Calculated properties

Within PBEsol, molybdenum phosphide (space group P-6m2) is found to have a lattice constant a of 3.210 Å, a lattice constant c of 3.175 Å, a density of 7.441 g/cm³, a mean distance to the nearest neighbour of 2.440 Å, a shortest distance from P to its first shell of neighbours of 2.440 Å and a longest distance from P to its first shell of neighbours of 2.440 Å. Measurements on it find a = 3.23, c = 3.207 Å (WC type, hexagonal) and a density of 7.34 g/cm³. In6GaAlN8 (space group Pm) (P = 6 GPa) was studied in PET-MAD-S 1.6 (machine-learned potential), where its volume equals 14 Å³ per atom. Zr2TiVSi4 (space group Pmm2) (at 3 GPa) was studied in r2SCAN, where its longest distance from V to its first shell of neighbours equals 2.533 Å and its change in volume equals -2.166 %. LaIrSi3 (space group I4mm) was studied in PBE, where its volume equals 18 Å³ per atom. Experimentally, it has a volume of 17.99 Å³/atom (diffraction).